B2O3 [Cc] was studied in r2SCAN, where its mean atomic volume equals 7 Å³ per atom. In experiments on B2O3 (P3121), the volume is 9.05 Å³/atom (diffraction).
Within r2SCAN, Fe2Al2SiTe2 [C2/m] is found to have a net magnetic moment μ of 0.0 Bohr magnetons per atom.
Ge4W3N9 [P-6m2] was studied in r2SCAN, where its heat of formation equals -0.3 eV per atom.
Within r2SCAN+rVV10, MgIn2 [P4/nmm] is found to have a width of the hyperbolic energy window of 0.00 eV, a C* (CIE L*C*h) of 0.0, a color coordinate L* of 96, a colour coordinate a* of 0.00, a CIE 1976 colour parameter b* of 0.0 and a minimum ħω_p over polarizations of 8.17 eV.